Computed values

| crystal | symmetry | case | method | remark | result | lab value |
|---|---|---|---|---|---|---|
| Rh2DySi2 | No. 139 | - | GGA-PBEsol | - | lattice constant a 4.018 Å; lattice constant c 9.908 Å; density 8.815 g/cm³; mean distance to the nearest neighbour 2.517 Å; shortest distance between two atoms 2.374 Å | a = 4.022, c = 9.9 Å |
| CdCl2-type CoCl2 | - | - | r2SCAN+rVV10 | - | lattice constant a 3.518 Å; lattice constant c 17.09 Å; density 3.530 g/cm³; mean distance to the nearest neighbour 2.426 Å; mean spacing of the layers 5.697 Å | a = 3.54 Å (CdCl2 type), density 3.35 g/cm³ (298 K) |
| Cr2MnGeS6 | No. 146 | - | GGA-PBEsol | - | lattice constant a 5.943 Å; lattice constant c 15.88 Å | - |
| Pd2PtGe4 | No. 166 | - | r²SCAN | - | lattice constant a 3.947 Å; lattice constant c 27.26 Å; density 9.464 g/cm³; mean distance to the nearest neighbour 2.544 Å; shortest distance between two atoms 2.510 Å | - |
| Zn2Ca3Ge4 | No. 12 | - | r²SCAN | - | lattice constant a 11.20 Å; lattice constant b 4.221 Å; lattice constant c 8.297 Å; density 4.724 g/cm³; mean distance to the nearest neighbour 2.690 Å; β of the conventional cell 103.9 ° | - |
| CdLiRbS2 | No. 119 | - | r²SCAN | - | lattice constant a 4.197 Å; lattice constant c 13.85 Å | - |
| PdBa6N | No. 12 | Pb substituting for Pd, with 25% lead | r²SCAN | - | lattice constant a 7.902 Å; lattice constant b 13.39 Å; lattice constant c 7.467 Å; mean distance from the doped site to its 6 nearest neighbours 3.479 Å; change in volume per atom 0.544 % | - |
| orthorhombic BaSi2 | - | Cl substituting for Si (site 1 of 3), with 6.25% chlorine | HSE | - | lattice constant a 8.837 Å; lattice constant b 6.734 Å; lattice constant c 11.85 Å; mean distance from the doped site to its 3 nearest neighbours 3.146 Å; change in volume per atom 0.742 % | - |
| Fe6SiGe2 | No. 189 | - | GGA-PBEsol | - | lattice constant a 6.443 Å; lattice constant c 2.939 Å; density 7.991 g/cm³; mean distance to the nearest neighbour 2.358 Å; mean distance from Ge to its 9 nearest neighbours 2.454 Å | - |
| CuPb2O2F2 | No. 69 | - | r²SCAN | - | lattice constant a 5.616 Å; lattice constant b 5.623 Å; lattice constant c 13.38 Å; density 8.617 g/cm³; mean distance to the nearest neighbour 2.299 Å; mean distance from Pb to its 8 nearest neighbours 2.598 Å | - |
| rock-salt NiO | - | Au substituting for Ni, with 6.25% gold | r²SCAN | not the ground state | lattice constant a 4.227 Å; mean distance from the doped site to its 6 nearest neighbours 2.295 Å; change in volume per atom 2.741 % | - |
| Sr8Sb5Te | No. 82 | Ge substituting for Sb (site 1 of 2), site fraction 1/10 | r²SCAN | - | lattice constant a 9.983 Å; lattice constant c 9.981 Å; mean distance from the doped site to its 8 nearest neighbours 3.459 Å; change in volume per atom -0.574 % | - |